First-principles data

ScCdGaAl (space group No. 47) by GGA-PBEsol -> volume 18 Å³ per atom
CsAgH3 (space group I4/mmm) by BEEF-vdW -> volume 21 Å³ per atom
BaZn$_3$Ga (space group No. 107) by r²SCAN -> volume 22 Å³ per atom
Fe6AlGaSi4 (space group I4/mmm) by PET-MAD-S 1.6 (machine-learned potential) -> volume 11 Å³ per atom
dhcp Pd, under uniaxial strain of +0.8% in the [11$\bar{2}$0] direction by MACE-MPA-0 (machine-learned potential) -> volume 16 Å³ per atom; vs expt.: unstrained Pd (Fm-3m): volume 14.75 Å³/atom (diffraction)
Sb$_3$Se$_2$ (space group No. 139) by SCAN+rVV10 -> volume 26 Å³ per atom
Ru$_7$Al (space group No. 225) by HSE06 -> volume 13 Å³ per atom
ScInN2 (space group R3m) by TM -> volume 15 Å³ per atom
AlB2-type TiB$_2$ (space group No. 191), under uniaxial strain of -2.25% in the [11$\bar{2}$0] direction by MS1 -> volume 8 Å³ per atom; vs expt.: unstrained TiB2 (P6/mmm): volume 8.59 Å³/atom (diffraction)
Mo$_3$S$_5$Se (space group No. 156) by HSE06+D3(BJ) -> volume 17 Å³ per atom
HfS (space group No. 186) by r²SCAN -> volume 21 Å³ per atom
AlB$_4$N$_5$ (space group No. 44), at p = 6 GPa by GGA-PBEsol -> volume 7 Å³ per atom